Calculated properties

## Na2AgF3 (Immm)
HISS+SOC results
calculated E<sub>g</sub>: 4.26 eV

## C<sub>2</sub>CaLa<sub>4</sub>Sn<sub>2</sub>Sr (I4/mmm)
HSE06 results
calculated E<sub>g</sub>: 0.00 eV

## GeTaTi<sub>2</sub> (Fm-3m), cell parameters taken from Ti<sub>2</sub>TaSn
MS-B86bl results
calculated E<sub>g</sub>: 0.00 eV

## N<sub>4</sub>Zr<sub>3</sub> (R-3m), -1.6% biaxial strain parallel to (0001)
evGW0@r²SCAN results
calculated E<sub>g</sub>: 1.42 eV
expt.: unstrained N4Zr3 (phase not stated): band gap 2.2 eV (approximate value)

## Al<sub>3</sub>Rh (P6<sub>3</sub>/mmc)
r²SCAN+rVV10 results
calculated E<sub>g</sub>: 0.00 eV

## CaGaH5 (P21)
GW (G₀W₀@r²SCAN) results
calculated E<sub>g</sub>: 4.29 eV

## Cl<sub>4</sub>Cs<sub>2</sub>F<sub>2</sub>Se (I4/mmm), uniaxial strain ∥ [110]: +2.25%, transverse dimensions constant
DD-RSH-CAM results
calculated E<sub>g</sub>: 4.98 eV

## zinc-blende CdS, +0.5% biaxial strain parallel to (110)
DD-PBE0 results
calculated E<sub>g</sub>: 2.06 eV
expt.: unstrained CdS (sphalerite, F-43m): band gap 2.42 eV (298 K)

## Te<sub>2</sub>Ti (Fd-3m)
LDA (VWN) results
calculated E<sub>g</sub>: 0.00 eV
expt.: Te2Ti (P-3m1): band gap 0 eV (metallic, no gap)

## GePb<sub>4</sub>S<sub>4</sub>Se (R3m), cell parameters taken from Pb<sub>4</sub>SnS<sub>4</sub>Se
HSE06 results
calculated E<sub>g</sub>: 1.01 eV

## Zr3Pt (Pm-3n)
SCAN+rVV10 results
calculated E<sub>g</sub>: 0.00 eV

## ScSb2Se2S2Br (C2/m), +2% uniaxial strain along [010]
DD-r²SCANH results
calculated E<sub>g</sub>: 1.90 eV